DFT results

Y3FeSb (space group Pm-3m) / DFT-LDA / atomic volume 24.3 Å^3/atom
TiAl3-type Ga3Nb, [001] axis strained uniaxially by +1.6% / r2SCAN+rVV10 / atomic volume 15.8 Å^3/atom; vs experiment: unstrained Ga3Nb (I4/mmm): volume = 15.65 Å³/atom (293 K, diffraction)
beta-cristobalite SiO2 (space group I-42d) / MACE-MPA-0 (machine-learned potential) / atomic volume 15.8 Å^3/atom; vs experiment: SiO2 (P3221): volume = 12.56 Å³/atom (diffraction)
NiSrSi (space group P4/nmm, tetragonal) / BEEF-vdW / atomic volume 23.7 Å^3/atom
HgCu2GeS2Te2 (space group Fmm2, orthorhombic) / r2SCAN-L / atomic volume 24.5 Å^3/atom
Sn5Si3 (space group Cm, monoclinic) / rev-vdW-DF2 / atomic volume 29.7 Å^3/atom
RbCdSbBr3Cl3 (space group P1) / r2SCAN+SOC / atomic volume 35.3 Å^3/atom
GaIn3SbAs3 (space group P3m1, trigonal) / optB88-vdW / atomic volume 30.1 Å^3/atom
KLiSO4 (space group I-4, tetragonal) / HSE / atomic volume 15.9 Å^3/atom; vs experiment: KLiSO4 (P63): volume = 14.12 Å³/atom (diffraction)
AuIn2 (space group Fm-3m), -1.6% uniaxial strain along [111] / HSE / atomic volume 23.7 Å^3/atom; vs experiment: unstrained AuIn2 (Fm-3m): volume = 22.91 Å³/atom (diffraction)
Ga2NiCo (space group P4/mmm, tetragonal) / MACE-MPA-0 (machine-learned potential) / atomic volume 12.2 Å^3/atom
vanadium(III) sulfide (space group R-3c, rhombohedral) / HISS / atomic volume 14.9 Å^3/atom
Si5GeSn4 (space group I-4m2, tetragonal), pressure: 8 GPa / GGA-PBEsol / atomic volume 23.3 Å^3/atom
MoSi2C3 (space group P3m1) / PET-OMat-S (machine-learned potential) / atomic volume 11.2 Å^3/atom
CuTi3 (space group Pm-3n, cubic) / HISS+SOC / atomic volume 15.3 Å^3/atom; vs experiment: CuTi3 (P4/mmm): volume = 15.53 Å³/atom (diffraction)
Pt2Al (space group Fm-3m) / MACE-MPA-0 (machine-learned potential) / atomic volume 16.4 Å^3/atom